DFT results

Formula; Symmetry; System; Functional; Net moment [μB/atom]; experiment
L10 NiFe; P4/mmm; +2% uniaxial strain along [001]; PBEsol; 1.6; unstrained Fe0.5Ni0.5 (alloy, Fm-3m): saturation moment per atom 1.65 μB (magnetisation)